## H4FeO2Br2 (C2/m)
LDA+U results
volume: 12.4 Å^3/atom

## Cd4SSe3 (R3m)
r²SCAN results
volume: 27.9 Å^3/atom

## A15 SnNb3 (Pm-3n), ε_[001] = -0.8%, uniaxial
r²SCAN results
volume: 18.6 Å^3/atom
experiment: unstrained SnNb3 (Pm-3n): volume = 18.33 Å³/atom (diffraction)

## CaPtCu4 intermetallic (P-6m2)
HSE results
volume: 15.9 Å^3/atom

## hafnium titanium carbide (Hf2Ti2C3) (I4/mmm)
GGA-PBEsol results
volume: 12.7 Å^3/atom

## SnPbSi2CGe3 (Cm)
PET-MAD-S 1.6 (machine-learned potential) results
volume: 22.0 Å^3/atom

## CuBa2O2F (R-3m), +2% biaxial strain parallel to (0001)
vdW-DF-cx results
volume: 21.5 Å^3/atom

## calcium tin sulfide (CaSn2S3) (I4/mmm)
PET-OMAD-S (machine-learned potential) results
volume: 23.4 Å^3/atom